Formula & Symmetry & System & measured & Theory & Result \\
\hline
TiO2(B) & C2/m & +3% biaxial strain in the (001) plane & TiO2 (C2/m): a = 12.179, b = 3.741, c = 6.525 Å (powder, diffraction, on the paper's own axes); unstrained TiO2 (TiO2(B), monoclinic, C2/m): density = 3.73 g/cm³ & DFT-LDA & a 12.44 angstrom; b 3.816 angstrom; unit cell dimension c 6.362 angstrom; density ρ 3.683 g/cm^3; average nearest-neighbour interatomic distance 1.861 angstrom; minimum distance from Ti to its nearest neighbors 1.757 angstrom \\
Ca2Pb3SnSb2 & P-4m2 & - & - & GGA-PBE & a 4.950 angstrom; unit cell dimension c 9.544 angstrom; density ρ 7.556 g/cm^3; average nearest-neighbour interatomic distance 3.422 angstrom; minimum distance from Sn to its nearest neighbors 3.406 angstrom; largest Sn–ligand distance in the first coordination shell 3.500 angstrom \\
Ru$_3$NbTi$_2$ & P4/mmm & - & - & GGA-PBEsol & a 3.058 angstrom; unit cell dimension c 9.321 angstrom; density ρ 9.372 g/cm^3; average nearest-neighbour interatomic distance 2.644 angstrom \\
SrCuP & P63/mmc & - & a = 4.146, c = 8.376 Å (X-ray diffraction) & GGA-PBE & a 4.133 angstrom; unit cell dimension c 8.557 angstrom; density ρ 4.780 g/cm^3; average nearest-neighbour interatomic distance 2.659 angstrom \\